Simulation summary

compound, space group, case, expt., method, remark, result
CdHgSSe, R3m, -4.5% biaxial strain in the (0001) plane, -, PBEsol, -, strain normal to the (0001) plane 4.256 %
Ni2Si3TaTi2, Pm, -, -, LAK, -, density of states within about 0.2 eV of the Fermi level 0.735 states/eV per atom
Ga3AlP4, P3m1, +1% uniaxial strain along [0001], -, LDA, -, calculated band gap 1.3 eV
InP, -, -, "highest zone-centre phonon 306.9 cm⁻¹ (zinc blende (B3), confocal micro-Raman)", PBEsol, without LO-TO splitting, highest zone-center phonon frequency 295 cm-1